Simulation summary

With DFT (r2SCAN), we obtain for rock-salt ScP (space group Fm$\bar{3}$m, cubic) an atomic volume of 19 Å^3/atom. Measurements on it find a volume of 18.74 Å³/atom (diffraction). Calculations on Ga3BP4 (space group P-43m) with DFT-PBEsol yield a bulk elastic modulus of 99 GPa.